Q: What does DFT (PBE) give for orthorhombic Ti$_{2}$NbCN$_{2}$(001) (Immm) (film thickness 18.3 Å)?
A: The E$_{vac}$ − E$_{F}$ is 3.14 eV.

Task: estimate the DFT (PBEsol) result for orthorhombic TiPtSi$_{2}$(010) (Pmn2$_{1}$) (film thickness 11.2 Å).
Answer: E$_{vac}$ − E$_{F}$ 4.03 eV

Q: What does DFT (PBEsol) give for the (10-10) surface of In (P63/mmc) (8.6 Å film)?
A: The E$_{vac}$ − E$_{F}$ is 3.95 eV.
Experimentally, In (phase not stated) has a work function of 4.12 eV (polycrystal or average over low-index faces).

Q: What does DFT (PBE) give for rock-salt ZrN(110) (film thickness 6.4 Å)?
A: The E$_{vac}$ − E$_{F}$ is 2.86 eV.
Experiment gives ZrN (Fm-3m) a work function of 3.9 eV.

Q: What does DFT (LDA) give for NiAs-type MoN(10$\bar{1}$0) (P6$_{3}$/mmc) (film thickness 5.0 Å)?
A: The E$_{vac}$ − E$_{F}$ is 5.28 eV.
When MoN (phase not stated) is measured, the work function is 5.33 eV (capacitor top electrode material).

Task: estimate the DFT (PBEsol) result for tetragonal TiWTe$_{8}$(100) (P422) (film thickness 19.3 Å).
Answer: E$_{vac}$ − E$_{F}$ 4.73 eV

Q: What does DFT (PBEsol) give for the (10-10) surface of CsTaTe3 (P63/mmc) (13.8 Å film)?
A: The E$_{vac}$ − E$_{F}$ is 3.75 eV.

Task: estimate the DFT (r2SCAN) result for hexagonal ordered TaAs$_{0.5}$P$_{0.5}$(11$\bar{2}$0) (P$\bar{6}$m2) (film thickness 8.3 Å).
Answer: E$_{vac}$ − E$_{F}$ 4.36 eV

Task: estimate the DFT (LDA) result for a two-dimensional crystal of rhombohedral TaS$_{2}$ (R$\bar{3}$m) (4-layer-thick film).
Answer: E$_{vac}$ − E$_{F}$ 5.38 eV
In experiments on TaS2 (P63/mmc), the work function is 5.6 eV.

Task: estimate the PBE+D3(BJ) result for the (101) surface of CuO (P42/mmc) (10.2 Å film).
Answer: E$_{vac}$ − E$_{F}$ 5.46 eV
Measurements on CuO (tenorite, C2/c) find a work function of 5.3 eV.

Task: estimate the hybrid DFT (HSE06) result for rhombohedral PbSnTe$_{2}$(11$\bar{2}$0) (R$\bar{3}$m) (film thickness 6.9 Å) (remark: doubtful: the step to a band edge, which was taken from another method's bands, may not hold here).
Answer: E$_{vac}$ − E$_{F}$ 4.48 eV

Task: estimate the PBEsol+D3(BJ) result for a two-dimensional crystal of Sn$_{3}$SSe$_{3}$Te$_{2}$ (remark: doubtful).
Answer: E$_{vac}$ − E$_{F}$ 5.56 eV

Q: What does SCAN give for orthorhombic PtNiAl$_{2}$(100) (Pmn2$_{1}$) (film thickness 8.3 Å)?
A: The E$_{vac}$ − E$_{F}$ is 4.90 eV.

Q: What does DFT (PBEsol) give for a (001) film of Mg2Ag (about 10 Å thick, with Cd for the outermost Mg)?
A: The E$_{vac}$ − E$_{F}$ is 3.90 eV.

Q: What does DFT (PBEsol) give for a two-dimensional crystal of NbWS$_{2}$TeSe?
A: The E$_{vac}$ − E$_{F}$ is 5.66 eV.

Q: What does DFT (PBEsol) give for orthorhombic Sc$_{3}$CoC$_{4}$(010) (Immm) (film thickness 4.3 Å)?
A: The E$_{vac}$ − E$_{F}$ is 4.25 eV.

Task: estimate the DFT (PBEsol) result for a sheet of Sn2Te3Se.
Answer: E$_{vac}$ − E$_{F}$ 5.09 eV

Q: What does DFT (PBEsol) give for tetragonal CoNi$_{2}$Si$_{6}$(100) (I4/mmm) (film thickness 7.6 Å)?
A: The E$_{vac}$ − E$_{F}$ is 4.95 eV.

Task: estimate the DFT (PBE) result for WC-type MoP(11$\bar{2}$0) (film thickness 6.4 Å).
Answer: E$_{vac}$ − E$_{F}$ 4.55 eV

Q: What does DFT (PBEsol) give for monoclinic ordered TiGe$_{0.5}$Si$_{1.5}$(100) (C2) (film thickness 6.3 Å)?
A: The E$_{vac}$ − E$_{F}$ is 4.28 eV.

Q: What does PBE+D3(BJ) give for a two-dimensional crystal of orthorhombic VOBr (Pmmn) (2-layer-thick film)?
A: The E$_{vac}$ − E$_{F}$ is 4.94 eV.

Task: estimate the DFT (PBE) result for hexagonal AlCo(11$\bar{2}$0) (P$\bar{6}$m2) (film thickness 6.8 Å).
Answer: E$_{vac}$ − E$_{F}$ 3.96 eV

Task: estimate the DFT (PBE) result for rhombohedral NiAl$_{3}$(11$\bar{2}$0) (R$\bar{3}$m) (film thickness 4.3 Å).
Answer: E$_{vac}$ − E$_{F}$ 4.38 eV

Task: estimate the DFT (PBEsol) result for orthorhombic TiNiSi$_{2}$(100) (Pmn2$_{1}$) (film thickness 5.7 Å).
Answer: E$_{vac}$ − E$_{F}$ 4.49 eV

Task: estimate the DFT (PBEsol) result for face-centered cubic Ti(001) (film thickness 6.1 Å).
Answer: E$_{vac}$ − E$_{F}$ 4.07 eV
Measurements on Ti (P63/mmc) find a work function of 4.16 eV (thermionic).

Q: What does DFT (LDA) give for the (001) surface of V4GaS8 (F-43m) (4.8 Å film) (remark: doubtful)?
A: The E$_{vac}$ − E$_{F}$ is 5.35 eV.

Task: estimate the DFT (LDA) result for I substituting for S in a sheet of MoS2 (4.17% I) (remark: doubtful).
Answer: E$_{vac}$ − E$_{F}$ 4.57 eV

Q: What does DFT (PBE) give for B1 LaSb(001) (film thickness 9.8 Å)?
A: The E$_{vac}$ − E$_{F}$ is 3.71 eV.

Task: estimate the DFT (PBE) result for rhombohedral ordered Al$_{0.5}$In$_{0.5}$N(11$\bar{2}$0) (R$\bar{3}$m) (film thickness 6.1 Å).
Answer: E$_{vac}$ − E$_{F}$ 4.75 eV

Task: estimate the DFT (r2SCAN) result for tetragonal LiFeP(100) (P4/nmm) (film thickness 7.3 Å) (remark: doubtful).
Answer: E$_{vac}$ − E$_{F}$ 4.32 eV

Q: What does DFT (PBEsol) give for orthorhombic TiSi(010) (Cmmm) (film thickness 22.7 Å)?
A: The E$_{vac}$ − E$_{F}$ is 3.66 eV.

Task: estimate the DFT (PBE) result for the (100) surface of PtZnAl4 (I422) (12.3 Å film).
Answer: E$_{vac}$ − E$_{F}$ 4.25 eV